{"formula": "ScZrNi₄Al₂", "sg": "P-6m2", "xc": "DFT (r2SCAN)", "electronic density of states near the Fermi level (within about 0.2 eV) [states/eV per atom]": 0.718}
{"formula": "In₅N₂As₂Sb", "sg": "R3m", "xc": "PET-OMAD-S (machine-learned potential)", "E_form [eV/atom]": 0.15}
{"formula": "Ni₂Si", "sg": "P-62m", "measured": "Ni2Si (Pnma): formation enthalpy -0.484 eV/atom (298 K, listed as formation energy)", "xc": "DFT (PBEsol)", "E_form [eV/atom]": -0.62}
{"formula": "Sr₂Sb₂O₂S₃", "sg": "C2/m", "measured": "Sr2Sb2O2S3 (P21/c): band gap 2.44 eV (powder, diffuse reflectance)", "xc": "DD-RSH-CAM", "theoretical Eg [eV]": 1.75}
{"formula": "Cu₂SnCl₆", "sg": "R3", "case": "+3% biaxial strain in the (0001) plane", "xc": "r2SCAN+D3(BJ)-ATM+SOC", "volume per atom [Å³/atom]": 24.2}
{"formula": "ordered Mg₀.₂Zn₀.₈Se₀.₈Te₀.₂", "sg": "Imm2", "xc": "LAK", "remark": "doubtful: it includes the strain energy of another functional's geometry", "E_form [eV/atom]": -0.93}
{"formula": "MgAg₂SnSSe₃", "sg": "Cm", "xc": "hybrid DFT (HSE06)", "theoretical lowest direct bandgap [eV]": 1.154, "harmonic mean of the directional hole effective masses [mₑ]": 0.384}
{"formula": "ordered LiSn₀.₅Ge₀.₅Se₀.₅S₁.₅", "sg": "Cm", "xc": "hybrid DFT (HSE06)", "theoretical Eg [eV]": 2.44}
{"formula": "Ac₄N₂O₃", "sg": "C2/m", "xc": "DFT (r2SCAN)", "remark": "without LO-TO splitting", "ω_max(Γ) [cm-1]": 542}
{"formula": "ordered Hg₀.₂Zn₀.₈S₀.₂Se₀.₈", "sg": "R3m", "case": "+1% biaxial strain in the (10-10) plane", "xc": "DFT (r2SCAN)", "theoretical lowest direct bandgap [eV]": 0.594}
{"formula": "BeO", "sg": "P4₂/mnm", "case": "+1% biaxial strain in the (110) plane", "measured": "unstrained BeO (P63mc): band gap 10.59 eV (ground-state structure, not zinc-blende)", "xc": "evGW@r2SCAN", "theoretical Eg [eV]": 10.87}
{"formula": "Nb₂CSi", "sg": "Imm2", "xc": "DFT (PBEsol)", "lowest ω_opt(Γ) (< 0 if imaginary) [cm-1]": 183.6}
{"formula": "KGeBi", "sg": "R3m", "case": "on the lattice of KGeSb", "xc": "PBEsol+D3(BJ)", "remark": "doubtful: the gap is so narrow that the bands may be crossed or inverted", "theoretical Eg [eV]": 0.07}
{"formula": "CrTaAs2", "sg": "P-3m1", "xc": "HSEsol", "theoretical Eg [eV]": 0.00}
{"formula": "SrCdF₄", "sg": "I4₁/a", "case": "on the lattice of SrZnF4", "xc": "DFT (r2SCAN)", "total (electronic + ionic) dielectric constant": 8.8}
{"formula": "Cd2SiGeN4", "sg": "I-4", "xc": "ωB97X", "enthalpy of mixing ΔH_mix from the I-42d end members CdGeN₂ and CdSiN₂ [meV atom⁻¹]": 3.402}
{"formula": "InGa₄AlSb₆", "sg": "P3m1", "xc": "r2SCAN+D3(BJ)+SOC", "E_form [eV/atom]": -0.20}
{"formula": "BaNiCu", "sg": "P-6m2", "xc": "RPA@r2SCAN", "E_form [eV/atom]": 0.05}
{"formula": "CoIn2", "sg": "I4/mcm", "xc": "optB88-vdW", "remark": "doubtful", "electronic density of states near the Fermi level (within about 0.2 eV) [states/eV per atom]": 0.845}
{"formula": "ordered Cd₀.₂₅Hg₀.₂₅Zn₀.₅Te", "sg": "Amm2", "xc": "DFT (PBEsol)", "transverse elastic wave velocity in the polycrystal [km/s]": 1.685, "elastic Debye temperature θD [K]": 179.0}
{"formula": "ordered HgS₀.₄Te₀.₆", "sg": "Imm2", "xc": "Stillinger-Weber (force field)", "remark": "without LO-TO splitting", "ω_max(Γ) [cm-1]": 334}
{"formula": "Mg₂SiO₄", "sg": "Fd-3m", "measured": "Mg2SiO4 (forsterite, Pnma): thermal conductivity 3.3 W/(m K) (ceramic)", "xc": "DFT (PBEsol)", "mean phonon thermal conductivity κph at a temperature of 300 K [W/m-K]": 32.27, "average lattice thermal conductivity of the isotopically pure crystal at room temperature [W/m-K]": 33.23}
{"formula": "BeTe", "sg": "P4₂/mnm", "case": "+1% uniaxial strain along [110]", "xc": "DFT (PBEsol)", "total (electronic + ionic) dielectric constant": 8.2}
{"formula": "Ca₃SnSe₄", "sg": "Pm-3m", "xc": "DFT-LDA", "elastic Debye temperature θD [K]": 304.0}
{"formula": "Sc4PS4", "sg": "I4/m", "xc": "SevenNet-0 (machine-learned potential)", "lowest ω_opt(Γ) (< 0 if imaginary) [cm-1]": 125.8}
{"formula": "CsSbCl6", "sg": "R-3", "case": "+2.4% biaxial strain in the (0001) plane", "xc": "DFT-LDA", "strain-induced change in total energy [meV atom⁻¹]": 3.670, "mean biaxial stress (tension positive) [GPa]": 0.837}
{"formula": "TiTaNbRh", "sg": "F-43m", "xc": "DFT-LDA", "volume per atom [Å³/atom]": 15.4}
{"formula": "epsilon-Mn₄N", "case": "at 6 GPa", "measured": "Mn4N (Pm-3m) at ambient pressure: saturation moment per atom 0.2 μB (0 K)", "xc": "DFT (r2SCAN)", "magnetization M [μB/atom]": 2.70}
{"formula": "TiAsPO₆F₂", "sg": "P3m1", "xc": "SevenNet-l3i5+D3(BJ) (machine-learned potential)", "volume per atom [Å³/atom]": 13.7}
{"formula": "Al3NPAs", "sg": "Imm2", "xc": "DFT (PBEsol)", "transverse elastic wave velocity in the polycrystal [km/s]": 3.916, "elastic Debye temperature θD [K]": 505.3}
{"formula": "ZrNbV₂N₄", "sg": "Pmm2", "xc": "DFT (PBEsol)", "room-temperature resistivity [μΩ cm]": 35.4}
{"formula": "TaNiSi", "sg": "P-62m", "xc": "MACE-MPA-0 (machine-learned potential)", "E_form [eV/atom]": -0.62}